First-principles data

hafnium(IV) silicate (Cmmm, orthorhombic) by GW (G0W0 from LDA) → theoretical direct gap E<sub>g</sub>,dir 4.029 eV
scandium indium nitride (ScInN<sub>2</sub>) (R-3m, rhombohedral), at 12 GPa by DFT-PBEsol → theoretical direct gap E<sub>g</sub>,dir 2.930 eV
WO3 (Pm-3m), -2% uniaxial strain along [001] by GW (G0W0 from LDA) → theoretical direct gap E<sub>g</sub>,dir 2.389 eV; vs observed: unstrained WO3 (P21/c): smallest direct gap 3.5 eV (direct optical gap, photoelectrochemical)
In<sub>2</sub>Al<sub>3</sub>P<sub>2</sub>As<sub>3</sub> (R3m, rhombohedral), at 2 GPa by r2SCAN+D4 → theoretical direct gap E<sub>g</sub>,dir 1.537 eV
PbZrO3 (P4mm), -2.25% biaxial strain in the (001) plane by TASK → theoretical direct gap E<sub>g</sub>,dir 4.299 eV
In2GaAlS6 (R3), at 1 GPa by GW (G0W0 from PBE) → theoretical direct gap E<sub>g</sub>,dir 1.640 eV
BaSe (P63/mmc), at 0.5 GPa, started as wurtzite by DFT-PBEsol → theoretical direct gap E<sub>g</sub>,dir 2.330 eV; vs observed: BaSe (NaCl structure, Fm-3m) at ambient pressure: smallest direct gap 3.66 eV (2 K, at X)
bismuth orthophosphate (P2<sub>1</sub>/c, monoclinic), in the BiAsO<sub>4</sub> lattice by PBE+D4 → theoretical direct gap E<sub>g</sub>,dir 3.235 eV
NiAs-type beryllium selenide by DFT-PBEsol → theoretical direct gap E<sub>g</sub>,dir 2.391 eV; vs observed: BeSe (zincblende, F-43m): smallest direct gap 5.5 eV (direct gap at zone centre)
potassium indium telluride (KInTe<sub>2</sub>) (I4/mcm, tetragonal), (110) in-plane biaxial strain of +4.5%, no out-of-plane cell relaxation by HSE06@PBE → theoretical direct gap E<sub>g</sub>,dir 1.968 eV
potassium scandium copper oxide (KSc<sub>2</sub>CuO<sub>4</sub>) (C2/m, monoclinic), at 8 GPa by DFT-PBE → theoretical direct gap E<sub>g</sub>,dir 2.908 eV
YSc2InN4 (I-4m2), -3% uniaxial strain along [001], other dimensions held by DFT (LDA) → theoretical direct gap E<sub>g</sub>,dir 0.458 eV
GeSi<sub>3</sub>O<sub>8</sub> (P2/m, monoclinic) by TASK → theoretical direct gap E<sub>g</sub>,dir 5.798 eV
cadmium mercury sulfide (Cd<sub>4</sub>HgS<sub>5</sub>) (P3m1, trigonal), P3m1 ordered phase, 10% dissimilar pairs by HSE06@PBE → theoretical direct gap E<sub>g</sub>,dir 1.338 eV
zinc silicon nitride (P3m1, trigonal) by HSE06@PBE → theoretical direct gap E<sub>g</sub>,dir 2.232 eV
Si<sub>8</sub>CGe<sub>7</sub> (Amm2, orthorhombic), +2% strain along [100], no Poisson relaxation by GFN1-xTB (tight binding) (remark: doubtful: the gap is so narrow that the bands may be crossed or inverted) → theoretical direct gap E<sub>g</sub>,dir 0.107 eV
indium(II) selenide (I4/mcm, tetragonal), in the InTe lattice by DFT-r2SCAN → theoretical direct gap E<sub>g</sub>,dir 0.737 eV; vs observed: unstrained InSe (layered): smallest direct gap 1.42 eV (optical)
RbO<sub>3</sub>Cl (R3m, rhombohedral), in the RbO<sub>3</sub>Br lattice by HSE06@PBE → theoretical direct gap E<sub>g</sub>,dir 7.059 eV
SrPbZrTiO<sub>6</sub> (P4mm, tetragonal), uniaxially strained by -3% along [001] by DFT-HSE06 → theoretical direct gap E<sub>g</sub>,dir 3.732 eV
zirconium(IV) iodide (C2/c, monoclinic) by DFT (LDA) → theoretical direct gap E<sub>g</sub>,dir 1.664 eV
FeSi-type ruthenium monosilicide (P2<sub>1</sub>3, cubic), (001) plane strained biaxially by +1.5% by PBE0 (remark: doubtful: the step to a band edge, which was taken from another method's bands, may not hold here) → theoretical direct gap E<sub>g</sub>,dir 1.398 eV; vs observed: unstrained RuSi (P213): band gap 0.31 eV (activated resistivity)
lithium barium gallium fluoride (LiBaGaF<sub>6</sub>) (P-31c, trigonal), uniaxially strained by +1% along [0001] by HSE06@PBE → theoretical direct gap E<sub>g</sub>,dir 8.383 eV
zirconium(IV) silicate (P4/nbm, tetragonal) by DFT (LDA) → theoretical direct gap E<sub>g</sub>,dir 3.464 eV
BiI3, sheet by PW91 → theoretical direct gap E<sub>g</sub>,dir 2.648 eV
W2S3Se (P-3m1) by r2SCAN+rVV10 → theoretical direct gap E<sub>g</sub>,dir 1.168 eV
lanthanum copper oxyselenide (P4/nmm, tetragonal), (001) plane strained biaxially by -0.8% by GW (G0W0 from PBE) → theoretical direct gap E<sub>g</sub>,dir 2.523 eV; vs observed: unstrained LaCuOSe (P4/nmm): band gap 2.8 eV (direct)
In2PAs (P-4m2), +1% biaxial strain in the (100) plane by PBE+SOC (remark: doubtful: the gap is so narrow that the bands may be crossed or inverted) → theoretical direct gap E<sub>g</sub>,dir 0.088 eV
AgTlTeO<sub>3</sub> (Iba2, orthorhombic), +3.38% shear, axes [100] and [010] by rev-vdW-DF2 → theoretical direct gap E<sub>g</sub>,dir 2.062 eV
lithium titanium tungsten oxide (Li<sub>2</sub>TiWO<sub>6</sub>) (R3, rhombohedral), uniaxially strained by -2.4% along [0001] by DFT-HSE06 → theoretical direct gap E<sub>g</sub>,dir 4.212 eV
SnGeSi<sub>2</sub>O<sub>8</sub> (P2/m, monoclinic), (001) plane strained biaxially by +1.2% by HSE06@PBE → theoretical direct gap E<sub>g</sub>,dir 3.842 eV
PbGe<sub>3</sub>Si<sub>2</sub>N<sub>8</sub> (Pm, monoclinic), uniaxially strained by -1.2% along [010] by PW91 → theoretical direct gap E<sub>g</sub>,dir 1.228 eV
tin bismuth telluride (SnBi<sub>4</sub>Te<sub>7</sub>) (P-3m1, trigonal) by HSE06@PBE (remark: doubtful: the step to a band edge, which was taken from another method's bands, may not hold here) → theoretical direct gap E<sub>g</sub>,dir 0.557 eV